| compound | symmetry | theory | remark | net moment [μB per atom] | measured |
|---|---|---|---|---|---|
| Te₂Zr | P3̄m1, trigonal | vdW-DF3-opt2 | - | 0.0 | - |
| AgGaS₄Zn₂ | I4̄2m, tetragonal | r2SCAN+rVV10 | - | 0.0 | - |
| RbSe₂Sm | R3̄m, rhombohedral | r2SCAN+rVV10 | 4f moments left out | 0.0 | - |
| Sc4C5 | P2/m | r2SCAN+rVV10 | - | 0.0 | - |
| Ga3Nb12AsO36 | Cm | r2SCANh | - | 0.0 | - |
| Ag₂SeSiTe₂ | Cmc2₁, orthorhombic | r2SCAN+rVV10 | - | 0.0 | - |
| β-INZr | - | optB86b-vdW | - | 0.0 | - |
| Ba₃MgO | Pm3̄m, cubic | r²SCAN | - | 0.0 | - |
| CuLaO₃ | R3̄c, rhombohedral | r²SCAN | - | 0.0 | - |
| GeRhTi | Ima2, orthorhombic | r²SCAN | - | 0.2 | - |
| LaNi₂Si₂ | I4/mmm, tetragonal | GGA-PBEsol | - | 0.0 | - |
| Na2Cu5Si4O14 | P-1 | r2SCAN+U | - | 0.0 | - |
| Zr3Ag4 | I4/mmm | r²SCAN | the magnetic order is undecided | 0.1 | - |
| La3SbO7 | Cmcm | r2SCANh | - | 0.0 | - |
| VFeCoSi | F-43m | r²SCAN | - | 0.5 | VFeCoSi (alloy, Fm-3m): saturation moment per atom = 0.525 μB (film, 10 K, saturation magnetisation) |
| Ca₁₁O₁₆Sr₄Ti | I4/mmm, tetragonal | r2SCAN0 | the magnetic order is undecided | 0.0 | - |
| BaCu | P6₃/mmc, hexagonal | optB86b-vdW | - | 0.0 | - |
| BiNi₂O₆Sc | R3, rhombohedral | r²SCAN | - | 0.0 | - |
| AlNTi₂ MAX phase | - | r²SCAN | - | 0.0 | - |
| Be₃₁FeO₃₂ | Fmm2, orthorhombic | r²SCAN | the magnetic order is undecided | 0.1 | - |
| CoDySn | Pnma, orthorhombic | r2SCAN+rVV10 | 4f moments left out | 0.0 | - |
| AgInMg₂ | P4/mmm, tetragonal | r²SCAN | - | 0.0 | - |
| Li2Tl2SnTe4 | Fmm2 | r2SCAN+rVV10 | - | 0.0 | - |
| antiperovskite OPbSr₃ | Pm3̄m, cubic | r²SCAN | - | 0.0 | - |